First-principles data

crystal	symmetry	case	method	remark	result	experiment
Mo6B3C	Amm2	-	DFT-HSE06	-	lowest q = 0 optical phonon frequency ν_opt (minus sign if imaginary) 132.6 cm^-1	-
Ta2WTiC2	Pm	-	HISS	-	theoretical electronic band gap 0.00 eV	-
LiMoOsGa	F-43m	-	DFT-r2SCAN	-	average DOS within approximately ±0.2 eV of the Fermi level 0.102 states/eV per atom	-
Ca4NSbTe	Cmcm	-	DFT-PBEsol	doubtful	direction-averaged optical dielectric constant 8.631; orientationally averaged refractive index in the long-wavelength limit 2.938	-
Hf2WAg	P4/mmm	-	DFT-r2SCAN	-	in-plane ρ_0 × λ (⊥ c) 11.31 10⁻¹⁶ Ω m²; ρ × λ parallel to the c axis 11.00 10⁻¹⁶ Ω m²	-
TiRuRhMg	F-43m	-	r2SCAN-L	-	theoretical electronic band gap 0.00 eV	-
In2Ga2NAs3	Cm	-	DFT-r2SCAN	-	average volume per atom 21.9 Å3/atom	-
SrZrO3	C2/m	-	DFT-r2SCAN	-	lattice parameter along the a axis 11.80 angstrom; b lattice parameter 3.872 angstrom; length of lattice vector c 6.754 angstrom; calculated density 4.912 g/cm3; mean nearest-neighbour distance 2.108 angstrom; β (conventional cell) 96.30 °	SrZrO3 (Pnma): density = 5.48 g/cm³
BaNiSn3	I4mm	(001) plane strained biaxially by -2%	DFT-PBEsol	without LO-TO splitting	maximum zone-center phonon frequency (no LO-TO splitting) 210 cm^-1	-
Sc3In3AlN7	R3m	-	PET-OMAD-S (machine-learned potential)	without LO-TO splitting	maximum zone-center phonon frequency (no LO-TO splitting) 629 cm^-1	-
LaInAlGe2	P3m1	-	DFT-PBEsol	without LO-TO splitting	maximum zone-center phonon frequency (no LO-TO splitting) 238 cm^-1	-
Hg2Zn3S2Te3	Imm2	-2% uniaxial deformation along [100]	HSE12+SOC	-	average volume per atom 27.0 Å3/atom	-
Sn3Si7	I-4m2	+3% uniaxial deformation along [110]	DFT-r2SCAN	-	average volume per atom 24.3 Å3/atom	-
FeNi2Te4	C2/m	+3% biaxial strain in the (001) plane	r2SCAN+rVV10	-	average DOS within approximately ±0.2 eV of the Fermi level 0.712 states/eV per atom; energy relative to the unstrained structure 17.60 meV per atom; ⟨σ_∥⟩ (tension positive) 4.521 GPa	-
L21 NbRu2Al	-	-1.6% uniaxial deformation along [001]	DFT-PBEsol	-	average volume per atom 14.3 Å3/atom	unstrained NbRu2Al (Fm-3m): volume = 14.43 Å³/atom (diffraction)
TiCo3B	Pm-3m	-	BEEF-vdW	-	aggregate compressional wave velocity V_P 6.980 km s⁻¹; transverse elastic wave velocity in the polycrystal 3.822 km s⁻¹; elastic Debye temperature θ_D 572.5 K	-
LiFeI4	I-4	-	DFT-r2SCAN	-	average volume per atom 40.2 Å3/atom	-
Ca2MgN2	C2/m	+0.5% biaxial strain in the (001) plane	MACE-MPA-0 (machine-learned potential)	-	lowest q = 0 optical phonon frequency ν_opt (minus sign if imaginary) 139.2 cm^-1	-
LiSrZnF6	P312	(0001) plane strained biaxially by -0.75%	DFT-PBEsol	-	lowest q = 0 optical phonon frequency ν_opt (minus sign if imaginary) 82.35 cm^-1	-
ZnHgSSe	Cc	-	Stillinger-Weber (force field)	-	average volume per atom 23.9 Å3/atom	-
Mg2Zn3Se4Te	R3m	-	DFT-r2SCAN	-	lowest q = 0 optical phonon frequency ν_opt (minus sign if imaginary) 29.21 cm^-1	-
RbSiH2	C2	(100) plane strained biaxially by +2%	DFT-PBEsol	without LO-TO splitting	maximum zone-center phonon frequency (no LO-TO splitting) 1873 cm^-1	-
VGa	Cmcm	ε_biax = +1.5% in the (001) plane, all other strains zero	DFT-r2SCAN	-	mean nearest-neighbour distance 2.553 angstrom; minimum distance from V to its nearest neighbors 2.556 angstrom; distance from V to its farthest first-shell neighbor 2.900 angstrom	-
YScIn2N4	P4/mmm	-	DFT-HSE06	-	formation energy per atom -0.77 eV per atom	-